Computed values

r2SCAN run on cubic perovskite SrSiO3 finished: cell volume per atom = 9.8 A^3/atom [experiment: SrSiO3 (C2/c): volume = 14.87 Å³/atom (293 K, diffraction)]
r2SCAN run on Ga2Se3 (space group P6_1, hexagonal) finished: cell volume per atom = 25.4 A^3/atom [experiment: Ga2Se3 (Cc): volume = 24.56 Å³/atom (diffraction)]
r2SCAN+U run on Li2NiMnTi2O8 (space group C2/m) finished: cell volume per atom = 10.2 A^3/atom
r2SCAN run on Na6ScNb3Si6O24 (space group P1, triclinic) finished: cell volume per atom = 12.8 A^3/atom
r2SCAN+rVV10 run on Sc2Hf3Ge4 (space group P2_1/c, monoclinic) finished: cell volume per atom = 19.0 A^3/atom
r2SCAN run on Y5Sb4Te (space group Immm) finished: cell volume per atom = 29.8 A^3/atom
r2SCAN+rVV10 run on ZrAsS (space group P4/nmm, tetragonal) finished: cell volume per atom = 18.2 A^3/atom
r2SCAN run on Mn2Co3Si (space group P6_3/mmc, hexagonal) finished: cell volume per atom = 12.2 A^3/atom
r2SCAN+rVV10 run on RuB31N32 (space group Imm2, orthorhombic) finished: cell volume per atom = 9.1 A^3/atom
r2SCAN run on Be15FeS16 (space group I-43m) finished: cell volume per atom = 14.8 A^3/atom
r2SCAN+rVV10 run on K4GeSe4 (space group P-43n, cubic) finished: cell volume per atom = 31.9 A^3/atom
r2SCAN+rVV10 run on PbPr2I2 (space group R-3m, rhombohedral) finished: cell volume per atom = 38.8 A^3/atom
r2SCAN+rVV10 run on Bi8OsSb3S16Br4 (space group C2/m, monoclinic) finished: cell volume per atom = 23.9 A^3/atom
r2SCAN+U run on CaFe3Ti4O12 (space group Im-3, cubic) finished: cell volume per atom = 10.5 A^3/atom
PBEsol run on La16MnCu15Sb32 (space group I-42m, tetragonal) finished: cell volume per atom = 24.1 A^3/atom
r2SCAN+U run on MgCrTi(PO4)3 (space group R3c, rhombohedral) finished: cell volume per atom = 11.9 A^3/atom
r2SCANh run on Ag4In3(AsSe6O24)(SeO4)2 (space group C2/m, monoclinic) finished: cell volume per atom = 14.5 A^3/atom
r2SCAN run on KNa3Li12Si4O16 (space group I4/m, tetragonal) finished: cell volume per atom = 10.1 A^3/atom
HSEsol run on rhombohedral GeTe finished: cell volume per atom = 26.5 A^3/atom [experiment: GeTe (Fm-3m): volume = 27.27 Å³/atom (diffraction)]
r2SCAN run on Cr4GaAlC2 (space group P-6m2, hexagonal) finished: cell volume per atom = 11.3 A^3/atom
vdW-DF3-opt2 run on AsTeSe2 (space group P1) finished: cell volume per atom = 29.2 A^3/atom
r2SCAN+rVV10 run on Cu4SiP8 (space group I41/a) finished: cell volume per atom = 16.1 A^3/atom
r2SCAN+rVV10 run on La2Rh3Sn5 (space group Ibam, orthorhombic) finished: cell volume per atom = 22.5 A^3/atom [experiment: volume = 22.12 Å³/atom (diffraction)]
r2SCAN run on Sr3Ni3Ga4 (space group R3m) finished: cell volume per atom = 21.3 A^3/atom
r2SCAN run on CuMg2InS4 (space group Pmn2_1, orthorhombic) finished: cell volume per atom = 22.0 A^3/atom
r2SCAN run on Fe3Co2Al3 (space group R3m, rhombohedral) finished: cell volume per atom = 11.5 A^3/atom
r2SCAN run on Eu3Pb7 (space group Cmmm, orthorhombic) finished: cell volume per atom = 30.3 A^3/atom
r2SCAN run on Sr3LaV3O10 (space group P4/mmm, tetragonal) finished: cell volume per atom = 12.2 A^3/atom
HSE06+D3 run on CuBeGaSe3 (space group C222_1, orthorhombic) finished: cell volume per atom = 19.5 A^3/atom
revTPSS run on Y5Ge3 (space group P6_3/mcm, hexagonal) finished: cell volume per atom = 24.7 A^3/atom
r2SCAN+U run on HgNi8Co3(PO4)8 (space group P1, triclinic) finished: cell volume per atom = 11.2 A^3/atom
r2SCAN+rVV10 run on Dy6Ni2Sn (space group Immm, orthorhombic) finished: cell volume per atom = 24.7 A^3/atom